When Y6Ni2Zn (space group #71) (no spin) is calculated with r²SCAN+rVV10, the formation energy is -0.3 eV/atom.
When Li2PrZn4 (space group #139) is calculated with r2SCAN meta-GGA, the formation energy is -0.3 eV/atom.
When Ti3TaC2N2 (space group #166) is calculated with DFT (PBE), the formation energy is -1.2 eV/atom.
When GdLuS3 (space group Cmcm) is calculated with r²SCAN+rVV10, the magnetic moment is 1.4 μB/atom.
We ran r2SCAN meta-GGA on CuHf4N3 (space group #166) and found that its magnetic moment is 0.0 μB/atom.
We ran r2SCAN meta-GGA on YOs2B2 (space group #139) and found that its density is 10.80 g/cm³, its cohesive energy is 7.00 eV/atom and its states at Fermi level is 0.45 per eV per atom.
When ZrFe4Be4Al4 (space group I4/mmm) is calculated with r2SCAN meta-GGA, the formation energy is -0.2 eV/atom.
When Mn5Fe2S8 (space group #6) is calculated with r2SCAN meta-GGA, the magnetic moment is 1.0 μB/atom.
We ran r²SCAN+U on MnO (space group #31) and found that its magnetic moment is 0.0 μB/atom.
We ran r2SCAN meta-GGA on NaGaH4 (space group I-42m) and found that its computed band gap is 5.1 eV.
We ran r2SCAN meta-GGA on KLu2F7 (space group #65) and found that its formation energy is -4.1 eV/atom.
When Ba2ScInS5 (space group #36) is calculated with DFT (PBE), the formation energy is -1.7 eV/atom.
When xenotime YPO4 (space group #141) is calculated with r2SCAN meta-GGA, the volume is 12 Å³/atom. Experiment gives it a volume of 11.90 Å³/atom (diffraction).
We ran DFT (PBE) on VRe2 (space group I4/mmm) and found that its magnetic moment is 0.0 μB/atom.
We ran r²SCAN+U on Na3Mn5O10 (space group #12) and found that its formation energy is -2.0 eV/atom.
When Na3ScF6 (space group P21/c) is calculated with HSE06 hybrid DFT, the computed band gap is 9.3 eV.